Within DFT-r2SCAN, A15 IrV3 ((110) biaxial strain, ε = -1.2%) is found to have an atomic volume of 13.3 Å³/atom. As measured, unstrained IrV3 (Pm-3n) has a volume of 13.70 Å³/atom (diffraction). Within DFT-PBEsol, Ag2CoSc3 [No. 65] ((001) biaxial strain, ε = -1.2%) is found to have an atomic volume of 17.6 Å³/atom. Nb6AlGa [Pm-3] was studied in DFT-r2SCAN, where its atomic volume equals 17.3 Å³/atom. AuAgNi6 [No. 123] (FM state) was studied in DFT-PBEsol, where its atomic volume equals 12.0 Å³/atom.